DFT results

Within r2SCAN, La5Ni2Si3 [Cmcm] is found to have an elongation of the crystal's equilibrium form of 1.12, a flatness of the equilibrium crystal shape of 1.39, a ⟨γ⟩_Wulff of 0.81 J/m2, an E$_{form}$ (5 nm NP) of -0.448 eV atom⁻¹ and a sphericity of the equilibrium crystal shape of 0.88.
BiNi$_{2}$Mg [Fm-3m] was studied in r2SCAN, where its modulus of rigidity equals 30 GPa and its Young's modulus equals 81 GPa.
Within r2SCAN+U, murdochite-type MnNi$_{6}$O$_{8}$ [Fm-3m] (remark: the magnetic order is undecided) is found to have a largest atomic magnetic moment of 2.67 μ_B, a volume magnetization μ$_{0M}$ of 0.24 T and a FM stabilisation energy against the most favourable competing order of -93 meV per magnetic atom.
Cd3Zn7Al4Se15 [P1] was studied in HSE06, where its calculated direct band gap equals 2.80 eV.
Within PBEsol, Hf$_{3}$GaB$_{3}$Bi$_{2}$ [P321] is found to have a magnetic moment per atom of 0.0 μ_B/atom.
4H-gallium(III) arsenide [P6$_{3}$mc] was studied in LDA, where its calculated band gap E$_{g}$ equals 0.5 eV. When GaAs (zincblende, F-43m) is measured, the band gap is 1.43 eV.
Hf$_{29}$MnN$_{40}$ [Cm] was studied in r2SCAN, where its E$_{form}$ equals -1.8 eV atom⁻¹.
Within r2SCAN+rVV10, ReO$_{6}$As [P-1] is found to have a magnetic moment per atom of 0.0 μ_B/atom.
Ti$_{3}$MnGeO$_{10}$ [C2/m] was studied in r2SCAN+U, where its atomic volume equals 11 A^3/atom.
Within r2SCAN, SnFe$_{13}$Y$_{6}$ [I4/mcm] (remark: the magnetic order is undecided) is found to have a largest atomic magnetic moment of 2.87 μ_B, a volume magnetization μ$_{0M}$ of 0.00 T, an absolute DOS spin polarization at E$_{F}$ of 0.00 % and a FM stabilisation energy against the most favourable competing order of -2 meV per magnetic atom.
Sn$_{2}$In$_{3}$Cu$_{3}$Pt$_{2}$Zr$_{5}$ [C2] was studied in r2SCAN+rVV10, where its atomic volume equals 20 A^3/atom.
Within r2SCAN, Sr5Mg24Ge18 [Cmmm] is found to have an E$_{form}$ of -0.4 eV atom⁻¹.
Within r2SCAN, Hf$_{7}$C$_{5}$Bi$_{4}$ [P-3m1] is found to have an incompressibility of 65 GPa.
Within r2SCAN, Ca$_{2}$Li$_{3}$PN$_{4}$ [C2/m] is found to have an incompressibility of 62 GPa.
NaGaTe2 [I4/mcm] was studied in HSE06, where its magnetic moment per atom equals 0.0 μ_B/atom.
Within r2SCAN+rVV10, BeCaSi$_{2}$S$_{6}$ [I4/mcm] is found to have an incompressibility of 42 GPa.
PdTa$_{7}$Se [P4/nmm] was studied in rev-vdW-DF2, where its E$_{form}$ equals -0.2 eV atom⁻¹.
Within r2SCAN, NiSn [Cmcm] is found to have an E$_{form}$ of -0.1 eV atom⁻¹. Experiment gives NiSn (phase not stated) a formation enthalpy of -62.7 kJ/mol (298 K).
H in an interstitial position in MgAg$_{2}$GeTe$_{4}$ [I-42m] was studied in the study of a defect (r2SCAN+rVV10, against HSE06's band edges), where its defect formation energy E$_{f}$ (E$_{F}$ at midgap, most favorable chemical potentials) equals 1.61 eV.
In3Al11O18 [R32] was studied in HSE06, where its calculated band gap E$_{g}$ equals 0.8 eV.
Pd$_{6}$MgO$_{8}$ [Fm-3m] was studied in r2SCAN, where its crystal density equals 6.27 g cm⁻³, its decomposition energy ΔE$_{d}$ (compound minus competing phases) equals 51 meV per atom, its cohesive energy equals 4.12 eV atom⁻¹ and its N(E$_{F}$) equals 0.90 per eV per atom.
Within r2SCAN, the (001) surface of Na2TiGeO5 [P4/nmm] is found to have an E$_{surf}$ of 0.7 J/m2.
CsCaNdTe3 [Pmmn] was studied in HSE06 (remark: 4f levels left out), where its calculated direct band gap equals 1.85 eV and its calculated E$_{g}$^SOC equals 1.58 eV.
Na16Hg3Te8 [R3m] was studied in r2SCAN+rVV10, where its incompressibility equals 21 GPa.
PbSm2ZrO7 [Pmm2] was studied in r2SCAN, where its atomic volume equals 14 A^3/atom.
Al$_{2}$MnGeN$_{4}$ [Pmn2$_{1}$] was studied in r2SCAN, where its crystal density equals 4.42 g cm⁻³, its decomposition energy ΔE$_{d}$ (compound minus competing phases) equals 28 meV per atom and its cohesive energy equals 5.17 eV atom⁻¹.
Within r2SCAN, Co$_{7}$Mn (331) [Fm-3m] is found to have an E$_{surf}$ of 2.6 J/m2.
tungsten sulfide selenide (WSeS) [C2/m] was studied in HSE06, where its calculated direct band gap equals 1.68 eV and its calculated E$_{g}$^SOC equals 1.45 eV. Experiment gives WSeS (P3m1) an optical gap of 1.84 eV (film, 1 layer, photoluminescence band centre). Experiment gives WSeS (alloy, P63/mmc) an optical gap of 1.77 eV (1 layer, micro-photoluminescence peak).
Within r2SCAN, Mo$_{4}$Cs$_{5}$SbO$_{16}$ [P-1] is found to have a calculated band gap E$_{g}$ of 3.8 eV.
Zr8Rh4Cu4InSn7 [P2] was studied in r2SCAN, where its atomic volume equals 21 A^3/atom.
HfLi$_{6}$K$_{2}$Te$_{6}$ [R-3] was studied in r2SCAN+rVV10, where its atomic volume equals 27 A^3/atom.
Within r2SCAN, ZrSmO$_{2}$N [Pmn2$_{1}$] is found to have an E$_{form}$ of -3.0 eV atom⁻¹.